Q: What does r2SCAN+rVV10 give for LaAlF$_6$ [C2/m, monoclinic]?
A: The V/N is 11.7 Å3/atom.

In the lab, CaSi (Cmcm) shows a volume of 24.22 Å³/atom (diffraction).
Q: What does r²SCAN give for CrB-type calcium monosilicide?
A: The V/N is 23.6 Å3/atom.

Q: What does r²SCAN give for CuZr$_3$PS$_4$ [P2/m, monoclinic]?
A: The V/N is 19.9 Å3/atom.

Task: estimate the PBEsol result for SiC: 4H-SiC with 1 B, 2 C and 1 N added, and 1 Si removed, in charge state +1, structure 069fa0.
Answer: E − E$_{initial}$ -3.49 eV

Q: What does r²SCAN give for the (121) surface plane of Zr$_3$Cu$_4$Si$_4$ [Immm, orthorhombic] (remark: on (121), nearest to Cu and Si)?
A: The E$_{ads}$(dissociated CH$_4$, adjacent fragments, r2SCAN) is -0.11 eV.

Q: What does r²SCAN give for PtSiS [P2$_1$3, cubic]?
A: The theoretical density is 8.65 g/cm³, the formation energy with respect to competing phases is 36 meV/atom and the E$_{coh}$ is 5.23 eV/atom.

Q: What does PBEsol give for Si-terminated 3C-SiC(111) covered with 1/3 ML each of H, OLi and SiH$_3$ at −2.5% strain (remark: counted from the hydrogen-terminated face)?
A: The induced surface stress is -0.168 N/m.

Task: estimate the r²SCAN result for LiBeP [P4/nmm, tetragonal].
Answer: shear elastic modulus 46 GPa and Young's modulus 112 GPa

When HfN (Fm-3m) is measured, the volume is 11.53 Å³/atom (diffraction) and the formation enthalpy is -373.6 kJ/mol, or -1.936 eV/atom (cubic, 298 K).
Q: What does PBEsol give for rock-salt hafnium(III) nitride (compare: structure)?
A: The volume calculated with the PBEsol functional is 11.40 Å3/atom and the E$_{form}$ at the PBEsol level is -1.875 eV/atom.

Task: estimate the r2SCAN+rVV10 result for the (010) surface plane of BaBeS$_2$ [P2$_1$/c, monoclinic].
Answer: surface energy γ 0.47 J/m2

In experiments on CaSb2O6 (P-31m), the volume is 13.27 Å³/atom (294 K, diffraction).
Task: estimate the r²SCAN result for calcium metaantimonate [R3, rhombohedral] (spin-unpolarized).
Answer: V/N 14.5 Å3/atom

Task: estimate the r²SCAN result for SrRh$_2$ [P6$_3$/mmc, hexagonal].
Answer: V/N 18.9 Å3/atom